SrSeO3 (P21/m): calculated and measured properties

Volume. Measurements give 15.29 Å³/atom (295 K, diffraction). Calculations give 15.51 Å³/atom with hybrid DFT (HSE06), 15.04 Å³/atom with DFT (PBEsol), 15.28 Å³/atom with optB86b-vdW, 14.98 Å³/atom with r2SCAN+rVV10, 15.31 Å³/atom with DFT (r2SCAN), 15.36 Å³/atom with rev-vdW-DF2, 16.16 Å³/atom with MACE-MPA-0 (machine-learned potential), 16.06 Å³/atom with DFT (PBE) and 15.32 Å³/atom with PET-MAD-S 1.6 (machine-learned potential).